First-principles data

MACE-MPA-0 (machine-learned potential) gives monoclinic Zn3Al2SnO8 (space group Cm, no. 8) a Hill shear modulus of 59.29 GPa, a VRH Young's modulus of 158.8 GPa, a ν (Hill average) of 0.339, a longitudinal sound velocity v_l (polycrystalline) of 6.779 km/s, a v_t (polycrystal) of 3.347 km/s and an elastic Debye temperature θ_D of 501.0 K.

GW (G₀W₀@PBE) predicts that orthorhombic BN (space group Fmm2, no. 42) has a calculated band gap of 5.00 eV. In experiments on BN (hexagonal, P63/mmc), the band gap is 6.4 eV (approximate).

PBEsol predicts that tetragonal ZrO2 (uniaxially strained by -2.4% along [001]) has a unit cell dimension a of 3.597 Å, a lattice constant c of 5.052 Å, a mass per unit volume of 6.261 g/cm³, an average nearest-neighbor distance of 2.088 Å, a shortest Zr nearest-neighbour distance of 2.088 Å and a longest Zr–neighbour distance in the first coordination sphere of 2.088 Å. When unstrained ZrO2 (tetragonal, P42/nmc) is measured, a = 5.11 Å (face-centred fluorite-type cell) and the density is 6.1 g/cm³ (theoretical density).

rigid-ion Morse (force field) gives monoclinic MgCo3O4 (space group Cm, no. 8) a softest optical mode frequency at q = 0 (negative if unstable) of 114.3 1/cm.

PBE+D3(BJ) predicts that trigonal WReSSe3 (space group P3m1, no. 156) has a magnetization M of 0.06 μB per atom.

Stillinger-Weber (force field) predicts that trigonal Hg3SSeTe (space group P3m1, no. 156) (remark: without LO-TO splitting) has a highest phonon wavenumber at q = 0 (without LO–TO splitting) of 329 1/cm.

r2SCAN+rVV10 gives hexagonal TiSSe (space group P6_3mc, no. 186) (using the MoSSe cell parameters) a DOS near E_F (about ±0.2 eV) of 0.211 states/eV per atom.

GFN1-xTB (tight binding) predicts that zinc-blende GaP (space group F-43m) (+4.5% shear strain between [110] and [001]) (remark: without LO-TO splitting) has a highest phonon wavenumber at q = 0 (without LO–TO splitting) of 314 1/cm. In experiments on unstrained GaP (zinc blende, F-43m), the highest zone-centre phonon is 367 cm⁻¹ (Raman spectroscopy).

PBE predicts that Hg2SeTe (space group P3m1) has an atomic volume of 33.9 A^3/atom.

PBEsol predicts that tetragonal Pb2SnTiO6 (space group P4/mmm, no. 123) has an E_f of -1.90 eV per atom.

r2SCAN+rVV10 predicts that 2H-WTe2 (space group P6_3/mmc, no. 194) has a calculated band gap of 0.97 eV. When WTe2 (Pmn21) is measured, the band gap is 0.07 eV (nanostructure, 1 layer, micro-focus laser ARPES at 30-40 K).

PBEsol gives tetragonal KMgYN2 (space group P-4m2, no. 115) (pressure: 3 GPa) a hole effective mass (harmonic mean over directions) of 2.599 m0.

PBEsol predicts that Sr2AlTaO6 (space group P4/mmm) (+0.5% uniaxial strain along [100]) has a lattice constant c of 7.782 Å, a mass per unit volume of 6.623 g/cm³, an average nearest-neighbor distance of 2.078 Å, a shortest Sr nearest-neighbour distance of 2.580 Å, a longest Sr–neighbour distance in the first coordination sphere of 2.962 Å and an average transverse strain of -0.111 %.

LDA predicts that fcc Co has an average electron speed at the Fermi level of 3.717 10⁵ m/s, a spin polarization near E_F of -72.29 %, a Hill shear modulus of 127.9 GPa, a VRH Young's modulus of 331.4 GPa, an elastic constant C11 of 372.3 GPa and an elastic constant C12 of 218.9 GPa. In the lab, Co (Fm-3m) shows a Young's modulus of 199.7 GPa (β (fcc), 298 K), a C11 of 225 GPa (298 K) and a C12 of 160 GPa (298 K). In the lab, Co (P63/mmc) shows a shear modulus of 77.47 GPa (polycrystal, averaged literature data, extrapolated to 0 K with empirical linear temperature law).

rVV10 gives trigonal W2SeTe3 (space group P-3m1, no. 164) a conduction-band effective mass of 0.54 m0.

PET-MAD-S 1.6 (machine-learned potential) predicts that monoclinic Al2GaP3 (space group Cc, no. 9) (+1.5% equibiaxial strain in (001)) has a strain energy of 4.925 meV per atom and an average in-plane stress (σ_xx + σ_yy)/2 (tensile > 0) of 2.565 GPa.